Calculated properties

Formula, Space group, Theory, Result, lab value
Zr3NbO8, "Pmmm, #47", SevenNet-l3i5 (machine-learned potential), compression modulus 257 GPa, -
Sb2S3, "C2/m, #12", PBE+D3(BJ), V/N 23.8 Å³ per atom, "Sb2S3 (Pnma): volume 24.38 Å³/atom (293 K, diffraction)"